La2Zn6SiGe (Amm2)
functional: PBEsol
cell volume per atom: 18.4 Å3/atom

Cd2HgS3 (Cmc2_1, no. 36)
functional: HSE06
cell volume per atom: 25.7 Å3/atom

LiAgCu16 (C2/m)
functional: r2SCAN
cell volume per atom: 11.8 Å3/atom

CZTS (Cu2ZnSnS4) (Pmc2_1, no. 26)
functional: r2SCAN
cell volume per atom: 19.9 Å3/atom
measured: Cu2ZnSnS4 (I-4): volume = 20.02 Å³/atom (293 K, diffraction)

Fe4AsP3Se4 (P1, no. 1)
functional: r2SCAN
cell volume per atom: 14.7 Å3/atom

SnZnHg2S4 (P-42m, no. 111)
functional: PBEsol
cell volume per atom: 25.2 Å3/atom

Al2BP3 (Imm2, no. 44)
functional: PBEsol
cell volume per atom: 17.2 Å3/atom

TaW2Mo5 (P4_2/mmc, no. 131)
functional: EAM (force field)
cell volume per atom: 16.0 Å3/atom

ordered MgSi0.25Ge0.75P0.5As1.5 (P1, no. 1)
functional: HSE06
cell volume per atom: 23.6 Å3/atom

SrPdSn (P-62m, no. 189)
functional: PBEsol
cell volume per atom: 23.7 Å3/atom

ordered WAl0.75In0.25O4 (P-1, no. 2)
functional: r2SCAN
cell volume per atom: 10.6 Å3/atom

LiSbSe2 (I4_1/amd, no. 141)
functional: MACE-MPA-0 (machine-learned potential)
cell volume per atom: 23.3 Å3/atom

Cs2AcBiTe4 (P2/m, no. 10)
functional: revPBE0
cell volume per atom: 44.9 Å3/atom

Sr3AlO (Pm-3m, no. 221)
functional: vdW-DF-cx
cell volume per atom: 27.0 Å3/atom

ordered Ba0.5Ca0.5Te2 (P4/nbm, no. 125)
functional: HSE06
cell volume per atom: 35.0 Å3/atom

Hf2Rh2Au (P4/mbm, no. 127)
functional: PBEsol
cell volume per atom: 17.3 Å3/atom

ordered BiSbAs0.5P1.5 (Cm, no. 8)
functional: PBEsol
cell volume per atom: 24.4 Å3/atom

PbCd2Se3 (C2/c)
functional: HSE06
cell volume per atom: 25.1 Å3/atom

Hf3TiAs4 (P3m1)
functional: PET-OMat-S (machine-learned potential)
cell volume per atom: 19.4 Å3/atom

HfGeSi2O8 (Cmm2)
functional: HSE06
cell volume per atom: 9.3 Å3/atom

Hf6Zn4InPb (I4/mmm, no. 139)
functional: r2SCAN
cell volume per atom: 19.2 Å3/atom

Hf3UN4 (Pm-3m, no. 221)
functional: MACE-MPA-0 (machine-learned potential)
cell volume per atom: 12.4 Å3/atom

Ba2Sc2Au2Te3Se3 (Pm)
functional: PET-MAD-S 1.6 (machine-learned potential)
cell volume per atom: 29.2 Å3/atom

Al5As4P (I-4)
functional: r2SCAN
cell volume per atom: 22.4 Å3/atom